DFT results

| Compound | Space group | System | Functional | Remark | Theoretical bandgap energy [eV] | measured |
|---|---|---|---|---|---|---|
| YTiVIr2 | I-4m2 | - | HSE03 | - | 0.00 | - |
| orthorhombic selenium dioxide | Pmc2_1, orthorhombic | - | HSE06+D3 | - | 5.18 | - |
| tetragonal Pb4SnSe3Te2 | I4mm, tetragonal | (001) in-plane biaxial strain of -1% | DFT-PBEsol | doubtful: the gap is so narrow that the bands may be crossed or inverted | 0.06 | - |
| orthorhombic ScGe3 | Cmcm, orthorhombic | - | optB88-vdW | - | 0.00 | - |
| triclinic PN2Br5 | P1, triclinic | - | DD-RSH-CAM | - | 3.52 | - |
| monoclinic C22H18B2 | P2_1/c, monoclinic | 2 GPa | r2SCAN0 | - | 3.45 | - |
| tetragonal WRh2Al | P4/mmm, tetragonal | (100) in-plane biaxial strain of +1% | SCAN | - | 0.00 | - |
| rhombohedral Mg7S2Te5 | R3m, rhombohedral | - | GW (G₀W₀@PBE) | - | 2.87 | - |
| trigonal TaSn3Te8 | P-3m1, trigonal | - | HSE06+D3(BJ) | - | 0.00 | - |
| tetragonal TiTa4Mn5 | P4/mmm, tetragonal | - | DFT-HSE06 | - | 0.00 | - |
| monoclinic La4PdPS2 | P2/m, monoclinic | - | DFT (LDA) | - | 0.00 | - |
| trigonal ZrTaGaC | P-3m1, trigonal | - | WC | - | 0.00 | - |
| C3HClTe3 | P21/c | at 4 GPa | rVV10 | - | 0.59 | - |
| cubic ZrCo2Zn | Fm-3m, cubic | - | rev-vdW-DF2+SOC | - | 0.00 | - |
| tetragonal Cu3NS4 | I-42m, tetragonal | with the lattice vectors of Cu3BS4 | DFT-HSE06 | doubtful | 0.92 | - |
| orthorhombic YPtMn | Pmma, orthorhombic | - | DFT (LDA) | not the ground state | 0.00 | - |
| monoclinic Bi2TeSeS | C2/m, monoclinic | - | PBEsol0 | - | 1.04 | - |
| Ga4Se3S | P63mc | -1.2% uniaxial strain along [1-100] | HSE06+D3(BJ) | - | 1.94 | - |
| rhombohedral COSe | R3m, rhombohedral | (10-10) in-plane biaxial strain of +1.5% | TASK | - | 5.35 | - |
| Al3B3N3SbP2 | P31m | -0.75% biaxial strain in the (0001) plane | DFT-HSE06 | - | 1.36 | - |
| TlI-type tin monosulfide | - | (010) in-plane biaxial strain of -2% | r2SCAN0 | - | 1.03 | unstrained SnS (phase not stated): band gap = 1.1 eV (indirect, bulk) |
| monoclinic Mg2Ta3O8 | C2/m, monoclinic | - | DFT-PBEsol | doubtful: a missing or small moment may come from starting with too little spin, or none | 0.00 | - |
| Sr3LaRuZnO8 | Amm2 | -0.8% biaxial strain in the (100) plane | DFT-HSE06 | - | 2.36 | - |
| monoclinic ordered RbTe0.75Se0.25 | Pm, monoclinic | with the lattice vectors of Cs4Te3Se | DFT-PBEsol | - | 0.79 | - |
| In2Ga5P6Sb | R3m | +0.75% biaxial strain in the (0001) plane | DFT-HSE06 | - | 0.74 | - |
| tetragonal CoAuCu2In8 | I4/mmm, tetragonal | - | DFT-HSE06 | - | 0.00 | - |
| wurtzite zinc selenide | - | - | evGW0@r2SCAN | - | 2.74 | band gap = 2.87 eV (at 15 K, by transmission spectroscopy, on a single crystal) |
| orthorhombic MgHfTiO5 | Cmc2_1, orthorhombic | (001) in-plane biaxial strain of +2.4% | DFT-HSE06 | - | 4.77 | - |
| trigonal TaNb2S3Se3 | P3m1, trigonal | - | HSE06+D3(BJ) | - | 0.00 | - |
| tetragonal tungsten oxytetrabromide | I4, tetragonal | (001) in-plane biaxial strain of -2.25%, no out-of-plane cell relaxation | rev-vdW-DF2 | - | 0.92 | - |
| rhombohedral ordered Sn0.25Ge0.75S | R-3m, rhombohedral | with the lattice vectors of SnGe3Se4 | DFT-HSE06 | - | 0.30 | Sn0.25Ge0.75S (Pnma): band gap = 1.4 eV (nanostructure, diffuse reflectance) |
| W5Se8Te2 | P3m1 | - | DFT-HSE06 | - | 0.00 | - |